{"compound": "TbSmFe", "space_group": "P21/c", "method": "DFT (PBE)", "formation energy [eV per atom]": 0.14}
{"compound": "O3-type NaCrS2", "system": "biaxially strained by -3% in the (0001) plane", "method": "DFT (PBEsol)", "largest spin moment on one atom [μB]": 2.843, "energy relative to the unstrained cell [meV/atom]": 15.76, "mean in-plane stress, positive in tension [GPa]": -4.861, "measured": "unstrained NaCrS2 (R-3m): ordered moment = 2.48 μB (for Cr, powder neutron diffraction)"}
{"compound": "Nb2CrSe4", "space_group": "C2/m, #12", "system": "uniaxially strained by +1% along [100]", "method": "GFN1-xTB (tight binding)", "density of states within about 0.2 eV of the Fermi level [states/eV per atom]": 1.731, "energy relative to the unstrained cell [meV/atom]": 0.625, "uniaxial stress, positive in tension [GPa]": 1.230}
{"compound": "Nb2As3", "space_group": "C2/m, #12", "system": "in the unit cell of W2As3", "method": "DFT (PBEsol)", "remark": "doubtful: the average over energy may be far from the value at the Fermi level itself, and can even change the other way", "density of states within about 0.2 eV of the Fermi level [states/eV per atom]": 0.435}
{"compound": "RbLaSi4", "space_group": "Pmmm, #47", "method": "DFT-LDA", "density of states within about 0.2 eV of the Fermi level [states/eV per atom]": 0.326}
{"compound": "In2GaP3", "space_group": "Imm2", "system": "+1.6% uniaxial strain along [010], other dimensions held", "method": "PBEsol+D3", "calculated smallest direct gap [eV]": 0.758}
{"compound": "Au2O3", "space_group": "Fdd2, #43", "system": "6 GPa", "method": "DFT (PBEsol)", "longest distance from O to its first shell of neighbours [Å]": 2.042, "change in volume [%]": -5.545}
{"compound": "Si5C4Ge", "space_group": "P3m1", "method": "MACE-MPA-0 (machine-learned potential)", "remark": "doubtful: the cell is unstable against strain in DFT", "elastic constant C11 [GPa]": 313.7, "elastic constant C12 [GPa]": 106.4, "elastic constant C13 [GPa]": 47.68, "elastic constant C33 [GPa]": 138.8, "elastic constant C44 [GPa]": -8.54}
{"compound": "Zn2Al2O5", "space_group": "P63/mmc", "system": "-1% biaxial strain in the (10-10) plane", "method": "SevenNet-l3i5 (machine-learned potential)", "energy relative to the unstrained cell [meV/atom]": 1.736, "mean in-plane stress, positive in tension [GPa]": -2.636}
{"compound": "3C-SiC", "space_group": "F-43m", "system": "+2.4% uniaxial strain along [001]", "method": "GFN1-xTB (tight binding)", "remark": "without LO-TO splitting", "highest zone-center phonon frequency [cm⁻¹]": 679, "measured": "unstrained SiC (3C (zinc blende), F-43m): highest zone-centre phonon = 797.5 cm⁻¹ (292 K, FTIR reflectance)"}
{"compound": "RuMo2Si6", "space_group": "P-3m1", "system": "at 6 GPa", "method": "DFT (PBEsol)", "density of states within about 0.2 eV of the Fermi level [states/eV per atom]": 0.525}
{"compound": "AgCuAl4", "space_group": "P4/mmm, #123", "system": "2.5 GPa", "method": "DFT (PBEsol)", "lattice constant a [Å]": 4.092, "lattice constant c [Å]": 6.055, "density [g/cm³]": 4.575, "mean distance to the nearest neighbour [Å]": 2.501, "mean distance from the Ag site to its 10 nearest neighbours [Å]": 2.697}
{"compound": "WMoS2Se2", "space_group": "P-6m2, #187", "system": "uniaxially strained by -0.75% along [1-100]", "method": "PBE+D3(BJ)", "remark": "doubtful", "mean electronic relative permittivity": 13.04, "long-wavelength refractive index (mean over directions)": 3.612}
{"compound": "K2SiF6", "space_group": "Fm-3m, #225", "system": "biaxially strained by -1% in the (111) plane", "method": "HSE06@PBE", "calculated smallest direct gap [eV]": 10.51, "measured": "unstrained K2SiF6 (Fm-3m): optical gap = 9.6 eV (powder, 7.3 K, exciton peak in synchrotron VUV luminescence excitation spectrum)"}
{"compound": "LaB2O4Cl", "space_group": "P-1, #2", "system": "12 GPa", "method": "r2SCAN meta-GGA", "mean electron effective mass [electron masses]": 1.81}
{"compound": "Cs2HgBiF6", "space_group": "Fm-3m", "method": "WC", "calculated band gap [eV]": 0.00}
{"compound": "MnFeNi2", "space_group": "Cmmm, #65", "system": "+2.4% equibiaxial strain in (100), other strain components zero", "method": "MEAM (force field)", "energy relative to the unstrained cell [meV/atom]": 15.30, "mean in-plane stress, positive in tension [GPa]": 8.285}
{"compound": "Ag2AuAl", "space_group": "P3m1", "system": "at 2.5 GPa", "method": "DFT-LDA", "density of states within about 0.2 eV of the Fermi level [states/eV per atom]": 0.199, "mean Fermi velocity [10⁵ m/s]": 10.66}
{"compound": "InBN2", "space_group": "P-4m2", "method": "DFT (PBEsol)", "remark": "without LO-TO splitting", "highest zone-center phonon frequency [cm⁻¹]": 881}
{"compound": "HfWSiC", "space_group": "Pmmm, #47", "method": "DFT (PBE)", "density [g/cm³]": 11.51, "mean distance to the nearest neighbour [Å]": 2.410, "lattice constant a [Å]": 3.342, "lattice constant b [Å]": 3.472, "lattice constant c [Å]": 5.004, "mean distance from the C site to its 14 nearest neighbours [Å]": 2.896}
{"compound": "Sb2Mn2O7", "space_group": "Fd-3m, #227", "method": "DFT (PBEsol)", "remark": "not the ground state", "net magnetic moment [μB per atom]": 0.55}
{"compound": "CuInSe2", "space_group": "Pmn21, #31", "system": "biaxially strained by +2% in the (010) plane", "method": "DFT (PBE)", "volume [Å³ per atom]": 26.2, "measured": "unstrained CuInSe2 (I-42d): volume = 24.30 Å³/atom (293 K, diffraction)"}
{"compound": "SiC3", "space_group": "R3m, #160", "method": "MEAM (force field)", "volume [Å³ per atom]": 7.2}
{"compound": "InGa3AlSb5", "space_group": "Imm2, #44", "system": "+2.4% equibiaxial strain in (001), other strain components zero", "method": "DFT (PBE)", "remark": "doubtful", "energy relative to the unstrained cell [meV/atom]": 10.07}